DFT results

Experiment gives unstrained HfO2 (P21/c) a volume of 11.53 Å³/atom (diffraction). Calculations on rutile HfO2 in P42/mnm (+2% biaxial strain in the (001) plane) with PBE yield an atomic volume of 13.1 A^3/atom.
Calculations on trigonal GaAlN2 in P3m1, #156 with revPBE yield an atomic volume of 11.6 A^3/atom.